{"formula": "Ca₃SiO", "sg": "Imma", "case": "+1% axial strain in the [010] direction", "xc": "HSE", "theoretical direct band gap [eV]": 0.574, "E_strain [meV/atom]": 0.707, "tension-positive uniaxial stress [GPa]": 1.165, "measured": "unstrained Ca3SiO (Imma): band gap = 0.87 eV (powder, diffuse reflectance)"}
{"formula": "Sr₂Os₄GeP₃", "sg": "Amm2", "case": "under an applied pressure of 6 GPa", "xc": "N12", "DOS within ~0.2 eV of EF [states/eV per atom]": 0.364}
{"formula": "Ga5P2As2Sb", "sg": "R3m", "xc": "PET-OMAD-S (machine-learned potential)", "remark": "without LO-TO splitting", "ω_max(Γ) [cm-1]": 352}
{"formula": "Nb3Co2RuSi3", "sg": "P3m1", "xc": "PBEsol+SOC", "DOS within ~0.2 eV of EF [states/eV per atom]": 0.706}
{"formula": "1T-PtSe2", "sg": "P-3m1", "xc": "TM", "remark": "doubtful: it relaxed to a cell whose proportions differ from the given one's by over 8%", "reflectance (589 nm) [%]": 48.52, "n at 589 nm": 3.802, "589 nm extinction coefficient": 2.546, "n at 193 nm": 1.969, "193 nm extinction coefficient": 1.750}
{"formula": "Mg₄Zn₃CdS₈", "sg": "C2", "xc": "TM", "average electron effective mass [m₀]": 0.23}
{"formula": "ZrNbVN₃", "sg": "Imm2", "case": "-2.4% equibiaxial strain in (001)", "xc": "GGA-PBEsol", "a [angstrom]": 2.989, "cell length b [angstrom]": 4.271, "lattice parameter c [angstrom]": 9.488, "mass density [g/cm3]": 7.597, "average nearest-neighbor distance [angstrom]": 2.100, "minimum distance from N to its nearest neighbors [angstrom]": 2.030}
{"formula": "VHfCN", "sg": "R3m", "case": "+1.5% axial strain in the [11̄00] direction", "xc": "r²SCAN", "V/N [Å³ per atom]": 10}
{"formula": "CsOsBr₆", "sg": "R3̄m", "case": "under an applied pressure of 1 GPa", "xc": "HSE", "net magnetization [μB/atom]": 0.4}
{"formula": "ilmenite-type nickel titanate", "case": "under an applied pressure of 12 GPa", "xc": "GGA-PBEsol", "hole effective mass mh* harmonically averaged over directions [m₀]": 1.539, "maximum atom-resolved spin moment [μB]": 1.457, "measured": "NiTiO3 (R-3) at ambient pressure: ordered moment = 2.25 μB (for Ni)"}
{"formula": "Hf₂TiPd₄P₄", "sg": "Pm", "case": "-2.25% axial strain in the [001] direction", "xc": "r²SCAN", "V/N [Å³ per atom]": 16}
{"formula": "Ca2Ir2Al", "sg": "Immm", "case": "+1.5% uniaxial strain along [001]", "xc": "vdW-DF-C09", "DOS within ~0.2 eV of EF [states/eV per atom]": 0.458}
{"formula": "Sn₂Ge₂SeSTe₂", "sg": "Pm", "xc": "GGA-PBEsol", "remark": "doubtful: the gap is so narrow that the bands may be crossed or inverted", "theoretical Eg [eV]": 0.1}
{"formula": "GaSc3N4", "sg": "Imm2", "xc": "GGA-PBEsol", "hole effective mass mh* harmonically averaged over directions [m₀]": 0.377}
{"formula": "LiSr2AuO4", "sg": "P4/mmm", "case": "-2% biaxial strain in the (001) plane", "xc": "TASK", "hole effective mass mh* harmonically averaged over directions [m₀]": 1.305}
{"formula": "TiRhCu₂", "sg": "I4/mmm", "xc": "GGA-PBEsol", "V/N [Å³ per atom]": 13}
{"formula": "NbAg₅", "sg": "P4/mmm", "xc": "PBEsol+DMFT", "long-time d-shell moment in the paramagnet (maximum over sites) [μB]": 0.197, "maximum instantaneous local moment of a d shell [μB]": 1.801, "ratio of the quasiparticle effective mass to the band mass": 1.093}
{"formula": "InFeGaF₆", "sg": "C2", "case": "moments alternating up-down-up-down", "xc": "r²SCAN", "maximum atom-resolved spin moment [μB]": 3.465, "energy relative to the FM-initialized state [meV per Fe atom]": -0.068}
{"formula": "Fe₂Sb₃", "sg": "R3̄c", "xc": "LDA", "net magnetization [μB/atom]": 0.1}
{"formula": "InAgTeSe", "sg": "P2/m", "xc": "r²SCAN", "DOS within ~0.2 eV of EF [states/eV per atom]": 0.079}
{"formula": "NbW2Se2Te4", "sg": "P3m1", "xc": "PBEsol+SOC", "theoretical Eg [eV]": 0.0}
{"formula": "hexagonal strontium nickelate", "sg": "P6₃/mmc", "case": "under an applied pressure of 9 GPa", "xc": "GW (G0W0@HSE06)", "remark": "doubtful: the differences between the cells may be largely numerical noise or rounding", "strong-absorption edge at α = 10 × 10⁴ cm⁻¹ [eV]": 4.350}
{"formula": "CaSeO₃ (calcium selenite)", "sg": "P2₁/c", "case": "+1.5% equibiaxial strain in (010)", "xc": "GGA-PBEsol", "V/N [Å³ per atom]": 14}
{"formula": "C₆H₆S₆", "sg": "P2₁/c", "case": "+0.8% axial strain in the [010] direction", "xc": "rVV10", "theoretical direct band gap [eV]": 2.125}